Computed values

| compound | space group | case | method | remark | bulk modulus [GPa] | measured |
|---|---|---|---|---|---|---|
| LiInGa$_{4}$Se$_{8}$ | P$\bar{4}$2m | - | PET-OMAD-S (machine-learned potential) | - | 33 | - |
| CrVZrN$_{3}$ | P3m1 | - | DFT-PBEsol | - | 276 | - |
| MgZnLa$_{2}$Al$_{2}$ | Immm | - | PET-MAD-S 1.6 (machine-learned potential) | - | 51 | - |
| Cd$_{4}$Sn$_{3}$S$_{7}$ | Imm2 | - | DFT-PBEsol | - | 72 | - |
| Sc$_{2}$Rh$_{4}$ZnPb | R$\bar{3}$m | - | PET-OMat-S (machine-learned potential) | - | 144 | - |
| Cd$_{2}$ZnSe$_{2}$Te | I$\bar{4}$m2 | - | Stillinger-Weber (force field) | - | 52 | - |
| LiZrRhPb | F$\bar{4}$3m | - | DFT-PBEsol | - | 127 | - |
| W3GaC2 | P63/mmc | - | DFT-r2SCAN | - | 258 | - |
| BAl$_{4}$As$_{4}$Sb | I$\bar{4}$m2 | - | DFT-r2SCAN | - | 77 | - |
| NiCu$_{5}$ | Cmmm | at 5 GPa | DFT-r2SCAN | - | 199 | - |
| SrCoSn$_{2}$Ge | I4mm | - | DFT-r2SCAN | - | 71 | - |
| InGa$_{3}$P$_{3}$Sb | P3m1 | - | DFT-PBEsol | - | 67 | - |
| FeCo5Ge2 | I4/mmm | - | MACE-MPA-0 (machine-learned potential) | - | 196 | - |
| Hf3TiCu2 | Amm2 | - | PET-OMat-S (machine-learned potential) | - | 114 | - |
| FeRh$_{2}$Al$_{3}$ | P4/mmm | - | DFT-PBEsol | - | 208 | - |
| Fe$_{2}$IrB$_{3}$ | R32 | - | DFT-PBEsol | - | 318 | - |
| FeMoSe$_{4}$ | P2/c | - | DFT-PBEsol | - | 117 | - |
| Sc$_{4}$TaTiCo$_{6}$ | I4/mmm | - | DFT-r2SCAN | doubtful | 127 | - |
| Cu7In | Fm-3m | - | DFT-r2SCAN | - | 142 | - |
| Sn$_{3}$GeSe$_{4}$ | R3m | - | DFT-PBEsol | - | 47 | - |
| LiScNbCoCu$_{2}$Al$_{3}$ | Pm | - | DFT-PBEsol | - | 108 | - |
| Cs2N3I | P4/mbm | on the lattice of Cs2N3Br | DFT-r2SCAN | - | 24 | - |
| UCoSb | F-43m | - | BEEF-vdW | doubtful | 100 | - |
| Pb$_{2}$AsP | Amm2 | - | PET-MAD-S 1.6 (machine-learned potential) | - | 45 | - |
| SnSiO4 | Cmmm | - | MACE-MPA-0 (machine-learned potential) | - | 227 | - |
| TiPdPt6 | C2/m | - | PET-OMAD-S (machine-learned potential) | - | 246 | - |
| Zr$_{2}$SiC | P6$_{3}$/mmc | - | DFT-PBEsol | - | 162 | - |
| YAg | Cmcm | - | DFT-HSE06 | - | 61 | YAg (Pm-3m): bulk modulus = 70.1 GPa (single crystal, from measured single-crystal elastic constants) |
| Sn2Si5 | R3m | - | PET-OMat-S (machine-learned potential) | - | 65 | - |
| Sn$_{3}$SiC | Ima2 | - | PET-OMAD-S (machine-learned potential) | - | 77 | - |
| CuSn$_{2}$Sb$_{3}$ | Cc | - | PET-OMat-S (machine-learned potential) | - | 42 | - |
| Rh$_{3}$Ni$_{3}$Ag$_{2}$Al$_{8}$ | P4/mmm | cell parameters taken from Rh$_{3}$Ni$_{3}$Cu$_{2}$Al$_{8}$ | DFT-PBEsol | - | 215 | - |